Calculated properties

Compound	Symmetry	Case	Theory	Remark	Result	observed
hexagonal La2O3	P-3m1	(11-20) surface, 3.9 Å film	r2SCAN	-	calculated smallest direct gap 3.519 eV	La2O3 (C-form, Ia-3): optical gap = 5.6 eV (film, onset of strong absorption, UV absorption edge)
Zn3SO2(110)	Cmc2_1	5.1 Å thick film	HSE06@PBE	-	ionization energy 7.38 eV	-
hafnium niobium aluminum carbide (HfNbAlC)	P-3m1	V_Hf×, 32 atoms per supercell, pure elements as reference	r2SCAN	-	formation energy 5.99 eV	-
cobalt nickel silicide (CoNiSi4)	Imma	V_Ni× (site 2 of 2), 24 atoms per supercell	r2SCAN	-	density of states within about 0.4 eV of the Fermi level 0.226 states/eV per atom	-
In4AlPAs4	R3m	(11-20) surface, 4.3 Å film	PBE+D3	doubtful: it includes the strain energy of another functional's geometry	surface energy 0.58 J/m2	-
Ge3C	P63mc	(10-10) surface, 12.5 Å film	PBEsol	-	density of states within about 0.2 eV of the Fermi level 0.250 states/eV per atom	-
YInN2	P4/mmm	(110) surface, 4.8 Å film	LDA	-	work function 3.93 eV	-
Al3In	I4/mmm	-	PET-OMAD-S (machine-learned potential)	-	volume 18.6 Å³/atom	-
scandium indium nitride (Sc2InN3)	P-3m1	Hg_In, +3% (0001) biaxial strain ({111} of the parent cubic lattice), 1 out of 4 replaced	HSE06	-	calculated widest gap near the Fermi level 1.939 eV; calculated gap between filled and empty levels 0.000 eV	-
SrCl2 (strontium chloride)	Pnnm	(100)-oriented surface, 6.6 Å thick film	PBEsol	-	surface energy 0.26 J/m2	-
rubidium chromium chloride (Rb3Cr2Cl9)	P6_3/mmc	-	HSE06	-	calculated widest gap near the Fermi level 3.892 eV; calculated gap between filled and empty levels 3.892 eV; largest spin moment on one atom 2.944 μB	-
AlBNP	Cm	-	PBE+D3(BJ)	-	density of states within about 0.2 eV of the Fermi level 0.127 states/eV per atom	-
Cu6Br5Cl	P31m	-	GFN1-xTB (tight binding)	-	volume 23.9 Å³/atom	-
WZ gallium arsenide(11-20)	-	8.0 Å thick film	HSE06	-	calculated smallest direct gap 2.305 eV	bulk GaAs (zincblende, F-43m): band gap = 1.42 eV (300 K, spectroscopic ellipsometry)
HfZrCN	R3m	Sn substituting for Zr, 1 in 7	vdW-DF-cx	doubtful: it includes the strain energy of another functional's geometry	substitution energy 6.07 eV	-
TlGaTe2	I4/mcm	(101) surface, 10.5 Å film	HSE06@PBE	-	calculated smallest direct gap 1.359 eV	-